Calculated properties

DFT-r2SCAN run on ZnBaOTe (P3m1, #156) (remark: without LO-TO splitting) finished: top zone-centre optical mode = 517 cm⁻¹
DFT-PBEsol run on Zn4MoZr (F-43m, #216), +1% biaxial (111) strain at constant perpendicular cell length (remark: without LO-TO splitting) finished: top zone-centre optical mode = 318 cm⁻¹
DFT-PBEsol run on Sn2Sc6SiTe3 (C2/m, #12), at 2 GPa (remark: without LO-TO splitting) finished: top zone-centre optical mode = 317 cm⁻¹
DFT-PBEsol run on zinc-blende cadmium monosulfide, -1% axial strain in the [001] direction (remark: without LO-TO splitting) finished: top zone-centre optical mode = 234 cm⁻¹; vs experimental value: CdS (F-43m): highest zone-centre phonon 246 cm⁻¹ (film, 4.1 nm, 100 K, in situ resonant Raman)
DFT-PBEsol run on LiBC4As4 (P-43m, #215) (remark: without LO-TO splitting) finished: top zone-centre optical mode = 1334 cm⁻¹
HSE12 run on CV2 (P-3m1, #164), +1% axial strain in the [0001] direction (remark: without LO-TO splitting) finished: top zone-centre optical mode = 705 cm⁻¹
DFT-r2SCAN run on Pt5W (P-62m, #189) (remark: without LO-TO splitting) finished: top zone-centre optical mode = 184 cm⁻¹
DFT-HSE06 run on Ga2Cu2ZrY (P-6m2, #187) (remark: without LO-TO splitting) finished: top zone-centre optical mode = 231 cm⁻¹